DFT results

* cadmium(II) iodide (CdI$_{2}$), free-standing 2D crystal, both in-plane lattice constants changed by +3%: GGA-PBEsol electron band mass 0.48 mₑ
* tetragonal Cd$_{3}$NiO$_{4}$ (I4mm), lattice fixed to that of Cd$_{3}$PbO$_{4}$: rVV10 average nearest-neighbor distance 2.096 Å, ⟨d⟩ from the Ni site to its 4 NNs 1.944 Å
* cubic perovskite STO: GGA-PBE volume 12.2 Å3/atom; vs measured: volume = 11.85 Å³/atom (diffraction)
* beta-germanium(IV) nitride, -1.2% isotropic strain within the (0001) plane: GGA-PBEsol ε$_{⊥}$ (normal to the (0001) plane) 0.626 %
* monoclinic TiPt$_{2}$CoSi$_{4}$ (Pm): PET-OMat-S (machine-learned potential) ΔE$_{f}$ -0.53 eV/atom
* rhombohedral Cd$_{2}$SSe (R3m), +0.5% isotropic strain within the (0001) plane: Stillinger-Weber (force field) volume 26.4 Å3/atom
* rhombohedral HfTaVC$_{2}$ (R3m): PET-OMat-S (machine-learned potential) (remark: without LO-TO splitting) maximum zone-center phonon frequency (no LO-TO splitting) 669 cm⁻¹
* monoclinic LuFe$_{2}$O$_{4}$ (C2/m), -2% isotropic strain within the (001) plane: GGA-PBE first-shell Fe bond distance (max.) 2.302 Å, ε$_{⊥}$ (normal to the (001) plane) 3.038 %
* hexagonal Co$_{2}$Ti$_{2}$SiGe (P$\bar{6}$m2), lattice fixed to that of Co$_{2}$Ni$_{2}$SiGe: GGA-PBEsol magnetic moment per atom 0.29 μB/atom
* tetragonal CuMnAs: GGA-PBEsol magnetic moment per atom 0.00 μB/atom
* zinc-blende ZnS (F-43m): PBE+D3(BJ) volume 19.4 Å3/atom; vs measured: volume = 20.51 Å³/atom (diffraction)
* monoclinic sodium chromite (NaCrO$_{2}$) (C2/m), ε = +3% along [001], all other strain components zero: GGA-PBE maximum spin magnetic moment on a single atom 2.998 Bohr magnetons
* hexagonal Mn$_{2}$ZnCoGe$_{2}$ (P$\bar{6}$m2): optB88-vdW calculated band-gap energy 0.00 eV
* CaPd5 (P6/mmm), -1.6% biaxial strain in the (0001) plane: GGA-PBEsol DOS near E$_{F}$ (about ±0.2 eV) 0.841 states/eV per atom, strain energy 6.741 meV per atom, average in-plane stress (σ$_{xx}$ + σ$_{yy}$)/2 (tensile > 0) -4.047 GPa
* TaNbN2 (Pmm2), Pmm2 order with 33% unlike pairs: GGA-PBE ΔE$_{f}$ -1.17 eV/atom
* trigonal Sn$_{3}$STe$_{2}$ (P$\bar{3}$m1), uniaxial [0001] strain of -1%: GGA-PBE calculated band-gap energy 0.00 eV
* In3AlP2Sb2 (R3m), -0.5% uniaxial strain along [11-20]: GGA-PBEsol strain energy 0.085 meV per atom, uniaxial stress (tension positive) -0.253 GPa
* WSeTe, free-standing 2D crystal: GGA-PBEsol unit-cell parameter a 3.380 Å, lattice parameter b 5.829 Å, average nearest-neighbor distance 2.584 Å, thickness between the outermost atoms 3.769 Å
* orthorhombic CuBiH$_{4}$ (Cmmm): rVV10+U DOS near E$_{F}$ (about ±0.2 eV) 0.203 states/eV per atom
* monoclinic SnHfSi$_{2}$O$_{8}$ (Cm): GGA-PBEsol electron band mass 0.40 mₑ
* Al3PAs2 (Imm2), +2% uniaxial strain along [100]: GW (G0W0@PBE) calculated minimum direct band gap 2.361 eV
* trigonal YScGaN$_{3}$ (P3m1): GGA-PBEsol electron band mass 0.35 mₑ
* α-germanium monotelluride (R3m): r²SCAN calculated minimum direct band gap 0.834 eV
* trigonal PbGa$_{4}$Te$_{7}$ (P$\bar{3}$m1), -4.5% (0001) biaxial strain, out-of-plane dimension fixed: PBE+D3(BJ) (remark: doubtful) strain energy 45.06 meV per atom